Simulation summary

Within HSE, F replacing O (6-fold site) in tetragonal strontium titanium oxide (I4/mcm, no. 140) (1 in every 24 substituted) is found to have a calculated maximum gap around the Fermi energy of 3.193 eV and a calculated energy separation between the highest filled and lowest empty states of 0.000 eV. In the lab, undoped SrTiO3 (perovskite, I4/mcm) shows a band gap of 3.26 eV (single crystal, 3 K, optical absorption).
Within LDA, the (100) facet of BaAgGa3 (I4mm, no. 107) (film 6.7 angstroms in thickness) is found to have an E_vac − E_F of 3.16 eV.
The neutral Al self-interstitial in CoPt2Al4 (R-3m, no. 166) (supercell size: 28 atoms) was studied in HSE, where its N(E) within ~0.4 eV of E_F equals 0.241 states/eV per atom, its spin polarization near E_F equals 7.51 %, its total spin magnetic moment of the cell equals 4.355 μB and its max. atomic spin moment m_s equals 1.609 μB.
HfSeHBr (R3m, no. 160) was studied in HISS+SOC, where its electron band mass equals 0.60 m0.
Within PBE0@PBE, cubic K2SiF6 (Fm-3m) is found to have a calculated E_g of 10.59 eV. Experiment gives it an optical gap of 9.6 eV (powder, 7.3 K, exciton peak in synchrotron VUV luminescence excitation spectrum).
Within SevenNet-l3i5 (machine-learned potential), Cu replacing Ge in Hf2Ge (I4/mcm, no. 140) (1 in every 8 substituted) is found to have a substitution energy E_sub of 1.54 eV.
Pt replacing Ag in Ca4AuAg2 (R-3m, no. 166) (1 in every 8 substituted) was studied in HSE, where its substitution energy E_sub equals -1.67 eV.
A neutral missing Y atom (14-fold site) in Y3RhZn2 (P4/mmm, no. 123) (supercell size: 24 atoms) was studied in GGA-PBEsol, where its N(E) within ~0.4 eV of E_F equals 0.699 states/eV per atom.
The (010) facet of InBiS2 (C2/m, no. 12) (film 3.7 angstroms in thickness) was studied in HISS, where its calculated E_g equals 1.24 eV.
Within MACE-MPA-0 (machine-learned potential), CsRbIn2As2O (Cm) is found to have a bulk modulus of 23 GPa.
The (11-20) facet of LiAuH2 (R-3m, no. 166) (film 11.0 angstroms in thickness) was studied in LDA, where its calculated minimum direct band gap equals 1.211 eV.
Within optPBE-vdW, Co4Pt5Ni4 (I4/m, no. 87) is found to have a N(E) within ~0.4 eV of E_F of 1.217 states/eV per atom, a spin polarization near E_F of -53.06 % and a max. atomic spin moment m_s of 1.787 μB.
BaMg2PtAu (I4mm, no. 107) was studied in PET-MAD-S 1.6 (machine-learned potential) (remark: without LO-TO splitting), where its highest optical phonon frequency at Γ equals 267 1/cm.
Within r²SCAN, the (100) facet of LaCuIrGe2 (I-4m2, no. 119) (film 4.2 angstroms in thickness) is found to have a N(E) within ~0.2 eV of E_F of 0.624 states/eV per atom.
Ti6Ru5Ir (Immm, no. 71) was studied in r2SCAN+rVV10, where its N(E) within ~0.4 eV of E_F equals 0.421 states/eV per atom.
Within MACE-MPA-0 (machine-learned potential), La4PdNi (P4/mcc, no. 124) is found to have a ΔE_f of -0.35 eV atom⁻¹.